Simulation summary

Crystal; Space group; Case; Method; Remark; Result; expt.
ordered K1.5Li1.5P0.5As0.5; R3m; -; PET-MAD-S 1.6 (machine-learned potential); -; volume per atom 27.4 A^3/atom; -
low kalsilite (AlKSiO4); -; +2% isotropic strain within the (0001) plane; DFT (PBE); -; "E_strained − E_unstrained 4.006 meV per atom; average in-plane stress (tensile positive) 2.028 GPa"; -
TiHf2N2O; I4/mmm; at 16 GPa; DFT (PBEsol); -; N(E) within ~0.2 eV of E_F 0.430 states/eV per atom; -
InCsS2; I4/mcm; -; WC; -; electron effective mass m* 0.29 m0; -
NbSiC2; P3m1; -; PW91; -; formation energy 0.00 eV per atom; -
α-Al2O3; R-3c; -; GLLB-SC; -; hole eff. mass (directional harmonic avg.) 1.120 m0; -
Ni3HgC; Pm-3m; -; DFT (PBE); -; incompressibility 190 GPa; -
infinite-layer FeSrO2; -; AFM stacking of FM (001) layers; optB88-vdW; -; "N(E) within ~0.4 eV of E_F 0.517 states/eV per atom; largest atomic spin magnetic moment 2.946 μB; relative energy vs. the run started from ferromagnetic order 107.1 meV per Fe atom"; FeSrO2 (P4/mmm): ordered moment = 3.6 μB (for Fe, at 10 K, by neutron diffraction, on a powder)
NbYO4; Cmmm; -; DFT (PBE); -; hole eff. mass (directional harmonic avg.) 2.320 m0; -
B3SbN2As2; P3m1; -; GFN1-xTB (tight binding); -; volume per atom 12.1 A^3/atom; -
GaAlBi2; P3m1; +1% biaxial strain in the (0001) plane; WC; doubtful; N(E) within ~0.2 eV of E_F 0.044 states/eV per atom; -
Co2CS; Pmn21; -1.5% biaxial strain in the (010) plane; DFT (r2SCAN); -; N(E) within ~0.2 eV of E_F 0.688 states/eV per atom; -
BiInSe3; -; sheet; DFT (r2SCAN); -; electron affinity χ 5.85 eV; -
FeMoPBi; P3m1; shear strain of +3.38% between the [0001] and [1-100] directions; SCAN; doubtful: it includes the strain energy of another functional's geometry; E_strained − E_unstrained 5.645 meV per atom; -
ordered Hf0.25Zr0.75Si2; Amm2; lattice fixed to that of HfTi3Si8; DFT (PBE); -; N(E) within ~0.4 eV of E_F 0.215 states/eV per atom; -
Ge2BiSb3Te8; R3m; -0.75% isotropic strain within the (0001) plane; rev-vdW-DF2; -; ε_⊥ (normal to the (0001) plane) 0.805 %; -
SnTiSi2O8; Pmmm; -; MACE-MPA-0 (machine-learned potential); -; incompressibility 214 GPa; -
ordered CdSn0.5Ge0.5O3; R3; +2.4% isotropic strain within the (0001) plane; DFT (PBE); -; "lattice parameter a 5.517 Å; cell parameter along the c axis 14.88 Å; density ρ 6.506 g cm⁻³; mean NN distance 2.043 Å; smallest first-neighbour distance of tin 2.105 Å; maximum distance from Sn to its first-shell neighbors 2.153 Å"; -
ordered In0.5Al0.5P0.5Sb0.5; R3m; -; DFT (PBE); -; N(E) within ~0.2 eV of E_F 0.067 states/eV per atom; -
V5HfN6; P-6m2; -; DFT (r2SCAN); -; N(E) within ~0.4 eV of E_F 0.379 states/eV per atom; -
ordered In0.25Ga0.75Sb0.75As0.25; Cm; -; DFT (LDA); -; formation energy -0.16 eV per atom; -
ordered Cd0.25Zn0.75Te; P-43m; -; DFT (PBEsol); -; volume per atom 29.5 A^3/atom; -
CoYS3; Pm-3m; -; WC+SOC; -; N(E) within ~0.2 eV of E_F 1.056 states/eV per atom; -
VW3S4Te4; P3m1; -; PBE+D3(BJ); -; "density ρ 8.492 g cm⁻³; mean NN distance 2.504 Å; lattice parameter a 3.320 Å; cell parameter along the c axis 25.42 Å; average nearest-neighbor distance at the 3-coordinate V site 2.337 Å"; -